Calculations on PbSnP$_{2}$ (R3m, No. 160) ((0001)-plane biaxial strain: +1.5%) with LDA yield an atomic volume of 30.4 A^3/atom.
Calculations on Ti$_{3}$Zn$_{5}$ (P4/mmm, No. 123) with PBE yield a density of states within about 0.2 eV of the Fermi energy of 0.802 states/eV per atom and a spin polarisation near the Fermi level of -6.83 %.
With PBE+D3(BJ), we obtain for In$_{2}$TeSe (R3m, No. 160) a ΔE$_{f}$ of -0.36 eV/atom.
Calculations on Pb$_{2}$FeTaO$_{6}$ (Fm$\bar{3}$m, No. 225) (ferromagnetic) with HSE06 yield a calculated bandgap of 3.12 eV.
With PBEsol, we obtain for BeCd$_{2}$MgSe$_{4}$ (Pmm2, No. 25) a ΔE$_{f}$ of -0.74 eV/atom.
Calculations on Fe$_{6}$GeSi (P4/mmm, No. 123) with PBE yield a density of states within about 0.2 eV of the Fermi energy of 0.744 states/eV per atom, a spin polarisation near the Fermi level of -58.66 % and a maximum local spin moment of 2.218 μB.
With rev-vdW-DF2, we obtain for Ge2Si (I4/mmm) a length of lattice vector a of 3.257 angstrom, a lattice parameter c of 10.54 angstrom, a mass density of 5.151 g cm⁻³ and a nearest-neighbor distance averaged over all atoms of 2.724 angstrom.
When HAlO2 (Pmn21) is measured, the density is 3.533 g/cm³ (δ) and a = 2.832, b = 4.224, c = 4.713 Å (diffraction, on the paper's own axes). With r2SCAN, we obtain for delta-HAlO$_{2}$ (Pmn2$_{1}$, No. 31) a mass density of 3.551 g cm⁻³, a nearest-neighbor distance averaged over all atoms of 1.356 angstrom, a length of lattice vector a of 2.830 angstrom, a b lattice parameter of 4.213 angstrom, a lattice parameter c of 4.705 angstrom and an average nearest-neighbor distance at the 6-coordinate Al site of 1.921 angstrom.